Compound  Symmetry  Theory  Volume [Å³ per atom]  experimental value
strontium tellurite (SrTeO3)  P213, No. 198  DFT-PBE  18.5  SrTeO3 (C2): volume = 17.89 Å³/atom (295 K, diffraction)
AgNi3O4  Cmmm, No. 65  r2SCAN+U  9.9  -
CsPbAs  P63mc, No. 186  r2SCAN+rVV10  37.1  -
Gd3Au4Ge4  Immm, No. 71  DFT (r2SCAN)  20.4  -
TlCrS2  R-3m, No. 166  DFT-PBE  20.9  TlCrS2 (R3m): volume = 19.80 Å³/atom (diffraction)
Cs3Zr2Cl9  R-3c  r2SCAN+rVV10  29.6  -
Rh3Be4  C2/m, No. 12  DFT (r2SCAN)  10.3  -
SrY2ThO6  P3m1, No. 156  DFT (r2SCAN)  15.0  -
thallium tricyanomethanide (TlC4N3)  P-1, No. 2  DFT (r2SCAN)  19.1  -
Lu(OH)3  P1  r2SCAN+D4  9.8  -
Rb3NiO4  I-42m, No. 121  DFT (r2SCAN)  20.3  -
jacutingaite-type HgPd2Se3  -  r2SCAN+rVV10  20.7  -
EuCuP  I41md, No. 109  DFT (r2SCAN)  19.3  -
Cs3AsCl6  R-3c, No. 167  DFT (r2SCAN)  38.2  -
Ni2Be2Si  P-4c2, No. 116  DFT (r2SCAN)  10.5  -
Tl2BaPbSe4  I222, No. 23  r2SCAN+rVV10  28.8  -